DFT results

PET-OMAD-S (machine-learned potential) predicts that MgCu2Ga intermetallic in Fm-3m has an E_f of -0.14 eV per atom.

r²SCAN+D3(BJ) predicts that Sb2S2Se in R-3m (at a pressure of 1.5 GPa) (remark: without LO-TO splitting) has an ω_max(Γ) of 288 cm⁻¹.

PET-OMat-S (machine-learned potential) predicts that nickel tin antimonide (NiSnSb) in R-3m (remark: without LO-TO splitting) has an ω_max(Γ) of 144 cm⁻¹.

MACE-MPA-0 (machine-learned potential) predicts that In4Al2NP5 in Pm has an E_f of -0.25 eV per atom.

r2SCAN gives CrZnAl2 intermetallic in I-4m2 (remark: doubtful: a missing or small moment may come from starting with too little spin, or none) a mass density of 5.308 g/cc, an average nearest-neighbor distance of 2.556 Å, a unit-cell edge length a of 3.615 Å, a unit cell dimension c of 8.202 Å and a mean bond length between the Cr site and its 12 nearest neighbours of 2.674 Å.

r2SCAN predicts that SrMgPd2 in R-3m has a lowest ω_opt(Γ) (< 0 if imaginary) of 80.78 cm⁻¹, an ab-plane electron-phonon resistivity at room temperature of 7.941 uOhm cm, a 300 K lattice-scattering resistivity along c of 24.74 uOhm cm, an electron-phonon coupling strength λ of 0.256 and an electron mean free path at room temperature of 14.31 nm.

r2SCAN predicts that calcium magnesium selenide (CaMg5Se6) in C2/m has a hole eff. mass (directional harmonic avg.) of 0.415 mₑ.

vdW-DF3-opt1 gives 1T-hafnium(IV) selenide (-1.6% [1-100] uniaxial strain) a lowest ω_opt(Γ) (< 0 if imaginary) of 93.26 cm⁻¹.

HSE06 predicts that hafnium tungsten nitride (HfW2N) in P4/nmm has an E_f of -0.83 eV per atom.

WC gives L12 FePd3 a magnetic moment of 1.08 μB/atom. In experiments on it, the saturation moment per atom is 1.09 μB (experimental moment per formula unit).

HISS+SOC predicts that Mg4RhPd2Au intermetallic in R-3m (+1% [0001] uniaxial strain) has an average volume per atom of 15.9 Å³/atom.

r2SCAN gives TiPdAu2 in Pmmn a DOS near E_F (about ±0.2 eV) of 0.592 states/eV per atom.

PBEsol gives aluminum niobium oxide (Al3NbO7) in Cmcm (remark: without LO-TO splitting) an ω_max(Γ) of 1081 cm⁻¹.

HSE06 gives Mg2ZnCdHf2O8 in Imm2 a computed band gap of 4.68 eV.

LDA gives CsIrS2 in R3m an average volume per atom of 21.1 Å³/atom.

SevenNet-0 (machine-learned potential) gives Y4Cu3AgSn2 intermetallic in Cm an average volume per atom of 22.0 Å³/atom.